DFT results

Calculations on Mg<sub>2</sub>Cd<sub>2</sub>STe<sub>3</sub> (space group Cm, #8) (at 1.5 GPa) with HSEsol yield a calculated energy band gap of 2.13 eV. With HSE06, we obtain for intermetallic Ag<sub>2</sub>Pd<sub>2</sub>Ni (space group P2/m, #10) (remark: doubtful) a V/N of 15.5 Å^3/atom. Calculations on the yttrium copper silicide YCu<sub>2</sub>Si<sub>2</sub> (space group I4/mmm, #139) with LAK yield a DOS within ~0.2 eV of E<sub>F</sub> of 0.215 states/eV per atom. With r2SCAN, we obtain for CsScGeBr<sub>6</sub> (space group P312, #149) (at 4 GPa) a lattice parameter a of 7.037 Å, a c-axis lattice parameter of 6.635 Å, a density of 4.260 g/cm³, an avg. NN distance r<sub>NN</sub> of 2.712 Å, a minimum distance from Br to its nearest neighbors of 2.622 Å and a maximum first-shell Br–neighbour separation r<sub>max</sub> of 2.725 Å. Calculations on the zirconium titanium silicide ZrTiSi (space group P-62m, #189) with r2SCAN yield a ρ<sub>ph</sub>(300 K) in the ab plane of 73.90 μΩ-cm, a c-axis resistivity due to electron-phonon scattering at 300 K of 17.66 μΩ-cm, an electron-phonon interaction constant lambda of 0.213 and a mean free path l<sub>e</sub> of conduction electrons at 300 K of 6.972 nm. With optB86b-vdW, we obtain for SrCaSn<sub>2</sub>Te<sub>2</sub>S<sub>2</sub> (space group P2/m, #10) a V/N of 29.8 Å^3/atom. Calculations on intermetallic Pt<sub>7</sub>Ni (space group Fm-3m, #225) (+2% biaxial strain in the (001) plane, other dimensions held) with PBEsol yield a frequency of the lowest Γ-point optical mode (negative values denote imaginary frequencies) of 75.18 cm⁻¹. Calculations on InGa2N3 (space group P3m1) (+1.2% biaxial strain in the (0001) plane) with r2SCAN yield an elastic strain energy of 4.017 meV/atom and a mean in-plane normal stress in the tension-positive convention of 4.136 GPa. Calculations on Cd3In2GaP3Se3 (space group Cm) with r2SCAN+SOC yield a CBM effective mass of 0.08 m_e. With PBEsol, we obtain for the potassium aluminum oxide KAlO<sub>2</sub> (space group Pna2<sub>1</sub>, #33) a frequency of the lowest Γ-point optical mode (negative values denote imaginary frequencies) of 67.61 cm⁻¹. Calculations on the tungsten germanide WGe<sub>2</sub> (space group I4/mmm, #139) (-0.5% uniaxial strain along [110]) with HSE06 yield a DOS within ~0.2 eV of E<sub>F</sub> of 0.111 states/eV per atom, an elastic strain energy of 0.495 meV/atom and a uniaxial stress (+ tensile, − compressive) of -2.104 GPa. With EAM (force field), we obtain for Mg3Zr2 (space group R-3m) (+3% biaxial strain in the (0001) plane, other dimensions held) an elastic strain energy of 17.93 meV/atom and a mean in-plane normal stress in the tension-positive convention of 3.854 GPa. Calculations on InAlBAs3 (space group Pmn21) with LDA yield an E<sub>f</sub> of -0.07 eV per atom. Experiment gives NbPt2 (Immm) a volume of 15.60 Å³/atom (diffraction). Calculations on intermetallic NbPt<sub>2</sub> (space group Fd-3m, #227) with SG4 yield a V/N of 16.2 Å^3/atom. Calculations on the aluminum indium gallium nitride Al<sub>2</sub>In<sub>2</sub>GaN<sub>5</sub> (space group R-3m, #166) with PBEsol yield a CBM effective mass of 0.29 m_e. Calculations on Ta<sub>4</sub>AuC<sub>2</sub>P (space group P-6m2, #187) with HSE06 yield a DOS within ~0.2 eV of E<sub>F</sub> of 0.323 states/eV per atom.